At the DFT-LDA level, PtNiGeSi (Pmn21) (+0.8% biaxial strain in the (100) plane) shows a theoretical energy band gap of 0.00 eV.

At the GGA-PBEsol level, rutile MoO2 (P42/mnm) shows a N(E) within ~0.2 eV of E_F of 0.521 states/eV per atom, a spin polarization P close to the Fermi level of 32.36 % and a largest atomic spin magnetic moment of 1.033 μ_B.

According to r2SCAN+D3(BJ), In2Ga6Te3Se5 (P3m1) (at 1 GPa) has a theoretical energy band gap of 0.83 eV.

In the lab, BaTiO3 (Pm-3m) shows a density of 6.017 g/cm³ (cubic, above 393 K) and a = 4.009 Å (cubic, above 120 C transition). According to GGA-PBEsol, cubic perovskite BaTiO3 has a D_calc of 6.179 g cm⁻³, an average nearest-neighbor distance of 2.151 Å, a cell parameter a of 3.972 Å and a minimum Ti–neighbor distance d_min of 1.986 Å.

According to GGA-PBE, Tm8CoIn3 (P6_3mc, #186) has an E_f of -0.36 eV/atom.

According to PET-OMAD-S (machine-learned potential), In4B2P5As (Pm, #6) has a lowest optical phonon frequency at Γ (imaginary shown as negative) of 44.31 1/cm.

At the GGA-PBEsol level, AgCuMn2As2 (P-4m2) shows a net magnetization of 1.08 μ_B/atom.

According to GGA-PBE, CoCuGe2 (Pmn2_1, #31) ((100) biaxial strain, ε = +1%) has a N(E) within ~0.2 eV of E_F of 0.404 states/eV per atom.

At the DFT-LDA level, ZnSnN2 (P3m1) shows a lowest optical phonon frequency at Γ (imaginary shown as negative) of 96.46 1/cm.

At the PBE+D3(BJ) level, VPtTe4 (P2/m, #10) shows a N(E) within ~0.2 eV of E_F of 0.587 states/eV per atom, a spin polarization P close to the Fermi level of 46.52 % and a largest atomic spin magnetic moment of 1.548 μ_B.

At the DFT-LDA level, Ga3V3N8 (P-6, #174) (remark: doubtful: the gap is so narrow that the bands may be crossed or inverted) shows a theoretical energy band gap of 0.02 eV.

Experimentally, SiO2 (P3121) has a volume of 12.62 Å³/atom (diffraction). According to GGA-PBE, alpha-quartz SiO2 (P3121) has an average volume per atom of 12.6 Å^3/atom.

According to GGA-PBEsol, FeNiB (Fmmm, #69) (+3% strain applied along the [001] axis) has a cell parameter a of 4.086 Å, a b-axis lattice constant of 6.904 Å, a unit-cell parameter c of 7.352 Å, a D_calc of 8.028 g cm⁻³, an average nearest-neighbor distance of 2.108 Å and a minimum distance from Fe to its nearest neighbors of 2.179 Å.

At the PW91 level, YScInN3 (P3m1, #156) (remark: doubtful) shows a hole effective mass m_h* harmonically averaged over directions of 0.431 mₑ.

Experimentally, GaP0.5As0.5 (alloy, F-43m) has a smallest direct gap of 2.04 eV (polycrystal, 1e+17 carriers per cm³, 300 K, electroreflectance). At the GW (G₀W₀@LDA) level, CuAu-ordered GaP0.5As0.5 shows a theoretical minimum direct energy gap of 1.299 eV.

Measurements on unstrained Ta2O5 (Amm2) find a band gap of 4.0 eV (powder, diffuse reflectance). At the HSE06@PBE level, Ta2O5 (Cmmm, #65) ((001) biaxial strain, ε = +1.6%) shows a theoretical minimum direct energy gap of 4.602 eV.

According to DFT-LDA, Ga7Sb6As (R3m) has an average volume per atom of 27.0 Å^3/atom.

At the PBE0 level, Pb4SSeTe2 (P3m1, #156) shows a theoretical minimum direct energy gap of 2.072 eV.

According to GGA-PBEsol, ordered TaAs0.5P0.5 (P-6m2, #187) has an average volume per atom of 16.2 Å^3/atom.

At the DFT-LDA level, Tl2CdSnTe4 (I-42m) shows a m_e* of 0.17 mₑ.

According to SevenNet-0 (machine-learned potential), TiCoZn2 (P4/mmm, #123) (remark: without LO-TO splitting) has a highest phonon wavenumber at q = 0 (without LO–TO splitting) of 234 1/cm.

According to DFT-LDA, MoReS3Se (P3m1, #156) ((0001) biaxial strain, ε = +1%) has a theoretical energy band gap of 0.00 eV.

At the r2SCAN meta-GGA level, TiNbS4 (Cmmm, #65) (remark: doubtful: it includes the strain energy of another functional's geometry) shows a total energy with respect to the R-3m structure of -327.6 meV per atom.

At the r2SCAN meta-GGA level, HfZrTi2N4 (C2/m) shows a N(E) within ~0.2 eV of E_F of 0.388 states/eV per atom.

According to LAK, V2W3 (C2/m, #12) has a N(E) within ~0.2 eV of E_F of 0.659 states/eV per atom.

According to RPBE, SrPbTi2O6 (Fm-3m, #225) has an average volume per atom of 12.7 Å^3/atom.

According to DFT-LDA, La2NP (R-3m, #166) has a theoretical energy band gap of 0.00 eV.

In the lab, WSe2 (P63/mmc) shows a Young's modulus of 258.6 GPa (monolayer). At the rVV10 level, WSe2 (P6_3/mmc, #194) (keeping the WS2 lattice) shows an arithmetic mean of the Voigt and Reuss shear moduli of 68.47 GPa, a Hill Young's modulus E_H of 171.2 GPa, an elastic stiffness constant C11 of 265.1 GPa, an elastic stiffness constant C12 of 65.22 GPa and an elastic stiffness constant C13 of 54.63 GPa.

According to GGA-PBEsol, TaSiCSn (Pmm2) has an average volume per atom of 16.5 Å^3/atom.

At the PET-MAD-S 1.6 (machine-learned potential) level, a 2D sheet of BiSbSeTe2 (in-plane ε_xx = ε_yy = +4%) (remark: without LO-TO splitting) shows a highest phonon wavenumber at q = 0 (without LO–TO splitting) of 175 1/cm.

Experiment gives LiTaO3 (R3c) a volume of 10.57 Å³/atom (293 K, diffraction). According to GGA-PBE, LiTaO3 (R-3) (R3 order with 57% unlike pairs) has an average volume per atom of 15.2 Å^3/atom.

According to revTPSS, Lu4Sb3P (Pm-3m) has a B_0 of 72 GPa.